With EAM (force field), we obtain for CoMoCu in P4/nmm (remark: without LO-TO splitting) a highest-frequency Γ mode without LO–TO splitting of 233 cm⁻¹.
Calculations on monoclinic BaMg3SnN4 in Cm, no. 8 with r2SCAN meta-GGA (remark: without LO-TO splitting) yield a highest-frequency Γ mode without LO–TO splitting of 685 cm⁻¹.
Calculations on ZnAgVO4 in I-4 with GGA-PBEsol (remark: without LO-TO splitting) yield a highest-frequency Γ mode without LO–TO splitting of 830 cm⁻¹.
Calculations on tetragonal WPd3 in I4/mmm, no. 139 with HSE06 hybrid DFT (remark: without LO-TO splitting) yield a highest-frequency Γ mode without LO–TO splitting of 233 cm⁻¹.
Calculations on rhombohedral Mg2Zn3S4Te in R3m, no. 160 (+1.5% biaxial strain parallel to (0001)) with HSE06 hybrid DFT (remark: without LO-TO splitting) yield a highest-frequency Γ mode without LO–TO splitting of 394 cm⁻¹.
With vdW-DF2, we obtain for Heusler TiCu2Al (+3% uniaxial deformation along [110], cell otherwise fixed) (remark: without LO-TO splitting) a highest-frequency Γ mode without LO–TO splitting of 246 cm⁻¹.
With r²SCAN+D3(BJ), we obtain for trigonal Te4As3PI4 in P3m1, no. 156 (+2.4% uniaxial deformation along [1-100], cell otherwise fixed) (remark: without LO-TO splitting) a highest-frequency Γ mode without LO–TO splitting of 254 cm⁻¹.
With GFN1-xTB (tight binding), we obtain for WC-type zirconium monosulfide ((10-10) biaxial strain, ε_∥ = +2%, ε_⊥ = 0) (remark: without LO-TO splitting) a highest-frequency Γ mode without LO–TO splitting of 188 cm⁻¹.
Calculations on orthorhombic K2PtS2 in Cmc21, no. 36 with PET-OMat-S (machine-learned potential) (remark: without LO-TO splitting) yield a highest-frequency Γ mode without LO–TO splitting of 340 cm⁻¹.
Calculations on orthorhombic LuSc2InN4 in Pmmm, no. 47 with PET-OMat-S (machine-learned potential) (remark: without LO-TO splitting) yield a highest-frequency Γ mode without LO–TO splitting of 585 cm⁻¹.
With GGA-PBEsol, we obtain for Cs3Au2Cl in Immm (remark: without LO-TO splitting) a highest-frequency Γ mode without LO–TO splitting of 109 cm⁻¹.
With GGA-PBEsol, we obtain for hexagonal ZrPtZn in P-62m, no. 189 (remark: without LO-TO splitting) a highest-frequency Γ mode without LO–TO splitting of 216 cm⁻¹.
Calculations on trigonal SrMoAsO6 in P312, no. 149 with PET-OMat-S (machine-learned potential) (remark: without LO-TO splitting) yield a highest-frequency Γ mode without LO–TO splitting of 703 cm⁻¹.
With GGA-PBEsol, we obtain for orthorhombic RuAsP in Pmn21, no. 31 (remark: without LO-TO splitting) a highest-frequency Γ mode without LO–TO splitting of 456 cm⁻¹.
Calculations on hexagonal RbScO2 in P63/mmc, no. 194 (+2% strain applied along the [1-100] axis) with r2SCAN meta-GGA (remark: without LO-TO splitting) yield a highest-frequency Γ mode without LO–TO splitting of 593 cm⁻¹.
Calculations on Ti8PbGe3 in Imm2 (at 2.5 GPa) with PET-MAD-S 1.6 (machine-learned potential) (remark: without LO-TO splitting) yield a highest-frequency Γ mode without LO–TO splitting of 310 cm⁻¹.
Calculations on tetragonal NaTbO2 in I41/amd, no. 141 (+0.5% biaxial strain parallel to (001)) with PET-OMat-S (machine-learned potential) (remark: without LO-TO splitting) yield a highest-frequency Γ mode without LO–TO splitting of 408 cm⁻¹.
With r2SCAN meta-GGA, we obtain for tetragonal Zr4C5 in I4/m, no. 87 (remark: without LO-TO splitting) a highest-frequency Γ mode without LO–TO splitting of 565 cm⁻¹.
With PET-OMAD-S (machine-learned potential), we obtain for orthorhombic GaAlB2N4 in Amm2, no. 38 (remark: without LO-TO splitting) a highest-frequency Γ mode without LO–TO splitting of 925 cm⁻¹.
With PET-OMat-S (machine-learned potential), we obtain for rhombohedral Zn3C in R-3m, no. 166 (remark: without LO-TO splitting) a highest-frequency Γ mode without LO–TO splitting of 385 cm⁻¹.
With SevenNet-0 (machine-learned potential), we obtain for Zr2TiVN4 in I4/mmm (remark: not the ground state; without LO-TO splitting) a highest-frequency Γ mode without LO–TO splitting of 531 cm⁻¹.
With GGA-PBEsol, we obtain for HfW3 in P4/mmm (remark: without LO-TO splitting) a highest-frequency Γ mode without LO–TO splitting of 211 cm⁻¹.
Calculations on wurtzite gallium(III) phosphide in P63mc, no. 186 (+1.5% biaxial strain parallel to (11-20)) with GGA-PBEsol (remark: without LO-TO splitting) yield a highest-frequency Γ mode without LO–TO splitting of 353 cm⁻¹. When unstrained GaP (zinc blende, F-43m) is measured, the highest zone-centre phonon is 367.3 cm⁻¹ (300 K, Raman scattering).
Calculations on rhombohedral Sb2S2Se in R-3m, no. 166 with r²SCAN+D3(BJ) (remark: without LO-TO splitting) yield a highest-frequency Γ mode without LO–TO splitting of 281 cm⁻¹.